First-principles data

Mg3Pd3As4 [P-43m] (+0.8% uniaxial strain along [111]) was studied in GGA-PBEsol, where its lattice parameter a equals 5.934 Å, its theoretical density equals 5.499 g cm⁻³ and its mean transverse strain ε_trans equals -0.302 %.
Within rSCAN, PbCdSe2 [No. 156] (remark: doubtful: it includes the strain energy of another functional's geometry) is found to have a heat of formation of -0.57 eV atom⁻¹.
ordered Ge0.875Si0.125 [No. 12] ((001) biaxial strain, ε = +1%) was studied in HSE06@PBE, where its calculated electronic band gap equals 0.65 eV.
Al5N2Sb2As [No. 5] was studied in PET-MAD-S 1.6 (machine-learned potential), where its G_VRH equals 46.19 GPa, its Young's modulus E in the Hill approximation equals 118.1 GPa, its Hill-averaged Poisson ratio equals 0.279, its longitudinal sound speed in the polycrystalline material equals 5.897 km s⁻¹, its aggregate shear-wave velocity V_S equals 3.265 km s⁻¹ and its θ_D from elastic constants equals 409.9 K.
lutetium monosulfide (LuS) [No. 216] was studied in GGA-PBEsol, where its theoretical density equals 6.739 g cm⁻³, its average distance from each atom to its closest neighbor equals 2.549 Å, its lattice parameter a equals 5.887 Å and its smallest separation between any lutetium atom and another atom equals 2.549 Å.
Within PET-OMAD-S (machine-learned potential), sodium metaniobate (NaNbO3) [No. 127] (at 8 GPa) is found to have a V/N of 11.3 Å³/atom. In experiments on NaNbO3 (Pbcm) at ambient pressure, the volume is 11.92 Å³/atom (diffraction).
TiVCo2Si2 [No. 11] ((001) biaxial strain, ε = +1%) was studied in LDA, where its lattice parameter a equals 5.982 Å, its unit-cell parameter b equals 3.618 Å, its c-axis lattice parameter equals 6.674 Å, its theoretical density equals 6.273 g cm⁻³, its average distance from each atom to its closest neighbor equals 2.331 Å and its shortest Co–neighbor distance in the first coordination shell equals 2.227 Å.
Within HSE06@PBE, ordered In0.25Ga0.75Te0.5Se0.5 [No. 156] ((0001) biaxial strain, ε = +1%) is found to have a calculated direct gap E_g,dir of 0.535 eV.
Within WC, PbCaNb2O6 [P4/mmm] is found to have an average DOS within approximately ±0.2 eV of the Fermi level of 0.325 states/eV per atom.
ordered Ga0.5Al0.5N [No. 156] was studied in r²SCAN, where its reciprocal of the direction-averaged inverse hole effective mass equals 0.695 mₑ.
Within GGA-PBE, cubic strontium tin oxide (at 5 GPa) (remark: doubtful) is found to have a lattice parameter a of 4.063 Å.
Within GGA-PBE, In5PAs4 [I-4] is found to have a calculated electronic band gap of 0.00 eV.
Ti2Si3C3Sn2 [No. 160] was studied in MACE-MPA-0 (machine-learned potential), where its minimum optical phonon frequency ω_min at the Γ point (imaginary modes negative) equals -65.28 1/cm.
ordered PtGe0.25Si0.75 [No. 6] ((100) biaxial strain, ε = -2.4%) was studied in r²SCAN, where its maximum first-shell bond length around platinum equals 3.109 Å and its ε_zz (z normal to the (100) plane) equals 2.750 %.
Within GGA-PBEsol, Cu3NbSe3S [No. 160] is found to have a theoretical density of 5.363 g cm⁻³, an average distance from each atom to its closest neighbor of 2.353 Å, a lattice parameter a of 7.782 Å, a c-axis lattice parameter of 9.786 Å and a mean distance between the niobium site and the 4 closest atoms of 2.408 Å.
Within AM05, PtNiGeSi [No. 11] (+3% uniaxial deformation along [010]) is found to have a calculated electronic band gap of 0.00 eV.
Ba2LaAg5S6 [No. 12] was studied in MS2 (remark: doubtful: it includes the strain energy of another functional's geometry), where its heat of formation equals -1.09 eV atom⁻¹.
Sn3C [No. 31] was studied in GGA-PBEsol, where its calculated electronic band gap equals 0.00 eV.
Within GGA-PBEsol, ordered AgGa0.5Al0.5O2 [No. 12] (at 15 GPa) is found to have an electron band mass of 0.28 mₑ.
CeNiSi2 [Cmcm] was studied in LDA, where its calculated electronic band gap equals 0.00 eV. Measurements on it find a band gap of 0 eV (a metal, no gap).
Nb5SiC6 [No. 157] was studied in revTPSS (remark: doubtful: it includes the strain energy of another functional's geometry), where its heat of formation equals -0.27 eV atom⁻¹.
ordered AlP0.75As0.25 [No. 6] ((100) biaxial strain, ε = +0.75%) was studied in PET-OMAD-S+D3(BJ) (machine-learned potential), where its V/N equals 20.7 Å³/atom.
Within GGA-PBE, RhHgPb4 [No. 97] (+0.75% uniaxial deformation along [100]) is found to have an average DOS within approximately ±0.2 eV of the Fermi level of 0.594 states/eV per atom, a strain-induced change in total energy of 0.155 meV/atom and a uniaxial stress (tension positive) of 0.291 GPa.
Within PBE+U, fluorite TiO2 [Fm-3m] (remark: doubtful: it includes the strain energy of another functional's geometry) is found to have a structural energy difference relative to the P6422 form of 200.8 meV/atom.
YBi2O4Cl [No. 123] (+2.25% uniaxial deformation along [001]) was studied in GGA-PBEsol, where its electron band mass equals 0.24 mₑ.
Within PET-MAD-S 1.6 (machine-learned potential), CuSbS2O8 [No. 6] ((001) biaxial strain, ε = -0.8%) is found to have a V/N of 12.8 Å³/atom.
bcc elemental bismuth was studied in PET-MAD-S 1.6 (machine-learned potential), where its G_VRH equals 10.90 GPa, its Young's modulus E in the Hill approximation equals 30.73 GPa, its elastic tensor component C11 equals 61.88 GPa, its elastic tensor component C12 equals 53.52 GPa, its elastic tensor component C44 equals 20.27 GPa and its Hill-averaged Poisson ratio equals 0.409. Measurements on Bi (R-3m) find a shear modulus of 12 GPa (cast). Measurements on Bi (rhombohedral, R-3m) find a Young's modulus of 32 GPa. Measurements on Bi (α-As type, R-3m) find a Poisson's ratio of 0.33.
Mg10TlIn [No. 5] (-3.6% (001) biaxial strain, out-of-plane dimension fixed) was studied in GGA-PBE, where its average DOS within approximately ±0.4 eV of the Fermi level equals 0.383 states/eV per atom, its strain-induced change in total energy equals 17.78 meV/atom and its mean biaxial stress (tension positive) equals -3.709 GPa.
Within LDA, hafnium monosilicide (HfSi) [No. 194] is found to have a V/N of 19.1 Å³/atom. In the lab, HfSi (Pnma) shows a volume of 16.97 Å³/atom (diffraction).
MgBiSbSe4 [No. 12] (+2% uniaxial deformation along [100]) was studied in GGA-PBE (remark: doubtful: the differences between the cells may be largely numerical noise or rounding), where its electron band mass equals 0.27 mₑ.
Within GGA-PBE, ordered ScAl0.5Ga0.5O3 [No. 8] is found to have a V/N of 11.3 Å³/atom.
Within WC, manganous oxide (MnO) [No. 166] ((0001) biaxial strain, ε = -1.5%) is found to have a maximum site-projected spin moment of 4.345 Bohr magnetons. Experimentally, unstrained MnO (NaCl type, rhombohedrally distorted, R-3m) has an ordered moment of 4.7 μB (for Mn).